With r²SCAN, we obtain for tetragonal EuAuZn2Ge (space group I4mm) (remark: doubtful) a density of electronic states g(E) within roughly 0.2 eV on either side of the Fermi level of 0.893 states/eV per atom.

Calculations on tetragonal Ba2Sc2Sn2O (space group I4/mmm) with WC yield a reflectance at 589 nm of 41.69 %, an Im(ñ) at 589 nm of 2.186, a n at 193 nm of 0.954 and an Im(ñ) at 193 nm of 1.554.

Calculations on hexagonal CoN (space group P-6m2) with RPA@r²SCAN yield an energy relative to zinc blende of 326.9 meV/atom.

Calculations on triclinic C18H10Cl2 (space group P-1) (at 1 GPa) with HISS (remark: doubtful) yield an effective mass of electrons of 3.66 m₀.

Calculations on Cs2UO2Cl4 (space group C2/m) (+2.25% biaxial strain in the (001) plane) with r²SCAN (remark: without LO-TO splitting) yield a maximum zone-center phonon frequency (no LO-TO splitting) of 912 cm^-1. When unstrained Cs2UO2Cl4 (C2/m) is measured, the highest zone-centre phonon is 922 cm⁻¹ (infrared spectroscopy).

Calculations on trigonal ordered InTe0.25Se0.5S0.25 (space group P3m1) with r²SCAN+D3(BJ) yield a unit-cell parameter a of 4.060 angstrom, a c-axis lattice parameter of 17.02 angstrom, a mass density of 5.309 g/cm3 and a mean nearest-neighbour (NN) spacing of 2.666 angstrom.

Calculations on tetragonal Nb2Si3C5 (space group I-4m2) (-3.6% biaxial strain in the (001) plane) with SCAN yield a theoretical E_gap of 0.00 eV.

With r²SCAN, we obtain for tetragonal USbTe (space group I4/mmm) a density of electronic states g(E) within roughly 0.2 eV on either side of the Fermi level of 0.777 states/eV per atom, a spin polarization around the Fermi energy of 84.49 % and a maximum local spin moment of 2.685 Bohr magnetons. When USbTe (tetragonal P4/nmm) is measured, the ordered moment is 1.93 μB (single crystal, for U, magnetization).

Calculations on rhombohedral Zr4VO3N2 (space group R-3m) with PBEsol+DMFT yield a max. long-lived d moment (PM state) of 2.405 Bohr magnetons and a largest instantaneous d-shell magnetic moment of 2.633 Bohr magnetons.

Calculations on rhombohedral ordered Hg0.4Zn0.6S (space group R3m) with PBEsol yield an effective mass of electrons of 0.08 m₀.

Calculations on Sc4AuAg2Al (space group R-3m) (on the lattice of Sc4AuAg2In) with LDA yield a density of electronic states g(E) within roughly 0.2 eV on either side of the Fermi level of 0.921 states/eV per atom.

Calculations on orthorhombic P4N6O (space group Pnnm) with HSE06 yield a unit-cell parameter a of 6.124 angstrom, a lattice parameter b of 6.855 angstrom, a c-axis lattice parameter of 6.827 angstrom, a mass density of 2.595 g/cm3 and a mean nearest-neighbour (NN) spacing of 1.577 angstrom.